ScAlP2 [P3m1] (at 4 GPa) was studied in DFT (PBE), where its unit-cell parameter a equals 3.962 Å, its c lattice constant equals 6.573 Å, its calculated density equals 2.488 g/cm³ and its mean nearest-neighbour (NN) spacing equals 2.392 Å.
InGaSeTe [Fmmm, orthorhombic] ((001) biaxial strain, ε = +2.25%) was studied in PET-MAD-S 1.6 (machine-learned potential), where its V/N equals 30 Å^3/atom.
CrNiSe2 [P-3m1, trigonal] (under 5 GPa) was studied in DFT (r2SCAN), where its magnetization M equals 0.5 μB per atom.
Within DFT (PBEsol), rutile SnO2 [P42/mnm, tetragonal] (uniaxial [001] strain of -3%, laterally clamped) (remark: without LO-TO splitting) is found to have a highest-frequency Γ mode without LO–TO splitting of 768 cm^-1. In the lab, unstrained SnO2 (rutile (cassiterite), P42/mnm) shows a highest zone-centre phonon of 773 cm⁻¹ (Raman).